First-principles data

calcium silver scandium telluride (CaAgScTe₃) (#63)
functional: r2SCAN+rVV10
volume: 27.5 Å³ per atom

Na2NpSe3 (C2/m)
functional: r2SCAN+rVV10
volume: 25.6 Å³ per atom

Se₂S (#5)
functional: r2SCAN+rVV10
volume: 26.1 Å³ per atom

barium telluride (Ba₂Te₃) (#141)
functional: r2SCAN+rVV10
volume: 37.3 Å³ per atom

rubidium silver calcium fluoride (RbAg₂Ca₂F₇) (#12)
functional: r2SCAN
volume: 16.5 Å³ per atom

La-Ni-Ga compound LaNi₂Ga₃ (#191)
functional: r2SCAN
volume: 16.5 Å³ per atom

zirconium rhodium boride (ZrRh₃B) (#221)
functional: r2SCAN
volume: 13.9 Å³ per atom

C₂₆H₂₀CoN₁₀S₂ (#12)
functional: r2SCAN+rVV10
volume: 10.2 Å³ per atom

Nb-Fe-Co-Ir compound NbFeCoIr (#47)
functional: r2SCAN
volume: 13.5 Å³ per atom

lithium titanium oxide (LiTi₃O₆) (#8)
functional: r2SCAN+U
volume: 10.4 Å³ per atom

silver palladium fluoride (Ag₂PdF₆) (#162)
functional: r2SCAN
volume: 14.2 Å³ per atom

zirconium palladium germanide (Zr₆PdGe₂) (#189)
functional: r2SCAN
volume: 20.4 Å³ per atom

BaPb4Te5 (Immm)
functional: r2SCAN+rVV10
volume: 36.0 Å³ per atom

niobium molybdenum gallium carbide (NbMoGaC) (#164)
functional: r2SCAN
volume: 13.8 Å³ per atom

Mn-Cu-Zn compound MnCuZn₆ (#123)
functional: r2SCAN
volume: 13.5 Å³ per atom

palladium silicide (Pd₅Si₂) (#15)
functional: r2SCAN
volume: 14.7 Å³ per atom

lithium copper protactinium sulfide (LiCuPa₂S₅) (#36)
functional: r2SCAN
volume: 18.8 Å³ per atom

Mn₂Ni₂GeSi (#26)
functional: r2SCAN
volume: 12.6 Å³ per atom

La2InGa4Al3 (P-4m2)
functional: r2SCAN
volume: 21.5 Å³ per atom

NaFe3(SO4)2(OH)6 (C2)
functional: r2SCAN+U
volume: 9.9 Å³ per atom
experimental value: NaFe3(SO4)2(OH)6 (R-3m): volume 9.81 Å³/atom (220 K, diffraction)

Co₂Pd₂AsP (#99)
functional: r2SCAN
volume: 13.1 Å³ per atom

lithium cerium hafnium sulfide (Li₃Ce₃HfS₈) (#166)
functional: r2SCAN
volume: 23.1 Å³ per atom

Rh₆BSb₂ (#12)
functional: r2SCAN
volume: 14.5 Å³ per atom

cesium thallium fluoride (Cs₅TlF₆) (#12)
functional: r2SCAN
volume: 26.1 Å³ per atom

C₁₀H₂₀N₂O₆ (#14)
functional: r2SCAN+rVV10
volume: 8.4 Å³ per atom

copper iron vanadium oxide (CuFe₂V₃O₁₂) (#2)
functional: r2SCAN+U
volume: 12.9 Å³ per atom

magnesium nickel boride (Mg₃Ni₇B₂) (#166)
functional: r2SCAN
volume: 11.6 Å³ per atom

Au5InTe (P4/mmm)
functional: r2SCAN
volume: 20.7 Å³ per atom

samarium telluride (Sm₂Te₃) (#62)
functional: r2SCAN+rVV10
volume: 31.4 Å³ per atom

La-Rh-Sn compound LaRh₂Sn (#59)
functional: r2SCAN
volume: 21.7 Å³ per atom

Mg-Ag-Ga compound Mg₂Ag₈Ga (#12)
functional: r2SCAN
volume: 17.3 Å³ per atom

niobium iridium gallium antimonide (Nb₂Ir₂GaSb) (#122)
functional: r2SCAN
volume: 19.0 Å³ per atom